DFT results

Calculations on a neutral Hf monovacancy (V_Hf) (site 2 of 2) in monoclinic ordered Hf₀.₇₅Zr₀.₂₅S₂ [C2/m] (24-atom host supercell) with DFT (PBE) (remark: doubtful: the moment doesn't fit the electron count, so bands are partly filled on this k-mesh) yield a theoretical width of the largest electronic gap close to EF of 0.353 eV and a theoretical electronic gap between occupied and empty levels of 0.000 eV. Calculations on neutral As on the P site (As_P) (site 2 of 2) in trigonal Ga₃P₂As [P3m1] (24-atom host supercell) with PBE+D3(BJ) yield a theoretical width of the largest electronic gap close to EF of 1.188 eV and a theoretical electronic gap between occupied and empty levels of 1.188 eV. With HSE06@PBE, we obtain for a neutral Cl vacancy in LiCl [R-3m] (under +1% of biaxial strain in the (111) plane, 32-atom cell) a theoretical width of the largest electronic gap close to EF of 4.684 eV, a theoretical electronic gap between occupied and empty levels of 1.557 eV, a cell spin magnetic moment of 1 Bohr magnetons and a max. atomic spin moment ms of 0.014 Bohr magnetons. In experiments on undoped LiCl (Fm-3m), the band gap is 9.4 eV. With DFT (PBE), we obtain for trigonal ordered Sn₀.₅Si₀.₅C [P3m1] a theoretical width of the largest electronic gap close to EF of 1.104 eV and a theoretical electronic gap between occupied and empty levels of 1.104 eV. Calculations on orthorhombic LaTaO₄ (lanthanum tantalate) [Cmc2₁] with PBE0@PBE yield a theoretical width of the largest electronic gap close to EF of 5.953 eV and a theoretical electronic gap between occupied and empty levels of 5.953 eV. Calculations on neutral Cl on the P site (Cl_P) (site 2 of 2) in monoclinic ordered Li₄PBr₀.₅Cl₀.₅ [P2/m] (24-atom host supercell) with WC yield a theoretical width of the largest electronic gap close to EF of 0.835 eV and a theoretical electronic gap between occupied and empty levels of 0.000 eV. With DFT (PBE), we obtain for monoclinic ordered Ge₀.₇₅Si₀.₂₅O₂ [P2] a theoretical width of the largest electronic gap close to EF of 2.210 eV and a theoretical electronic gap between occupied and empty levels of 2.210 eV. Calculations on Cd substituting for Ga in InGaSe2 [P-6m2] (1 in 8) with HSEsol yield a theoretical width of the largest electronic gap close to EF of 0.661 eV and a theoretical electronic gap between occupied and empty levels of 0.000 eV.